Computed values

| Compound | Space group | Method | Volume [Å³ per atom] | experiment |
|---|---|---|---|---|
| YCoB5O10 | P21/c | r2SCAN+U | 8.9 | volume = 8.93 Å³/atom (diffraction) |
| hexagonal ILi10N3 | P-6m2 | DFT-r2SCAN | 13.3 | - |
| orthorhombic AgIn5Sr2 | Cmcm | DFT-r2SCAN | 28.4 | - |
| trigonal Ag2C2O6Sr | P-3 | r2SCAN+rVV10 | 13.9 | - |
| tetragonal CeLiOS | P4/nmm | DFT-r2SCAN | 17.2 | - |
| Tl2GaPaF8 | I-4m2 | DFT-r2SCAN | 18.6 | - |
| tetragonal MgMnP | P4/nmm | DFT-r2SCAN | 15.4 | - |
| tetragonal InLa5Sn2 | I4/mcm | DFT-r2SCAN | 33.6 | - |